Y$_3$Fe$_5$O$_{12}$ (yttrium iron oxide) (space group No. 5) by r2SCAN+U => volume per atom 12.4 A^3/atom; vs experiment: Y3Fe5O12 (Ia-3d): volume = 11.79 Å³/atom (diffraction)
NaWF$_6$ (sodium tungsten fluoride) (space group No. 71) by r2SCAN+U => volume per atom 18.1 A^3/atom
GdAu2In (space group Fm-3m) by DFT-r2SCAN => ρ 12.92 g/cm³, E$_{compound}$ − E$_{competing}$ phases -31 meV atom⁻¹, cohesive energy (E$_{coh}$) 4.06 eV/atom, electronic DOS g(E$_F$) 0.41 per eV per atom
KCuZrSe3 (space group Cmcm) by r2SCAN+rVV10 => ρ 5.03 g/cm³, cohesive energy (E$_{coh}$) 4.51 eV/atom
KCuNiO3 (space group P4122) by DFT-r2SCAN => volume per atom 13.7 A^3/atom
Na$_3$Cu$_2$OsO$_6$ (sodium copper osmium oxide) (space group No. 12) by DFT-r2SCAN => heat of formation -1.28 eV/atom
RhO(OH) (space group No. 31) by DFT-r2SCAN => volume per atom 8.2 A^3/atom
TlSrIO$_6$ (space group No. 188) by DFT-r2SCAN => volume per atom 15.5 A^3/atom
AgTiCl$_6$ (silver titanium chloride) (space group No. 2) by r2SCAN+U+rVV10 => volume per atom 24.4 A^3/atom
MoO2 (space group Pm) by DFT-PBEsol => net magnetization 0.00 μB per atom
Ag$_2$InGaTe$_4$ (silver indium gallium telluride) (space group No. 82) by r2SCAN+rVV10 => volume per atom 31.8 A^3/atom
CrF$_3$ (chromium fluoride) (space group No. 167) by DFT-PBE => ρ 3.60 g/cm³, E$_{compound}$ − E$_{competing}$ phases -150 meV atom⁻¹, cohesive energy (E$_{coh}$) 4.55 eV/atom; vs experiment: density = 3.8 g/cm³ (rhombohedral), cohesive energy = 4.35 eV per atom (heats of formation)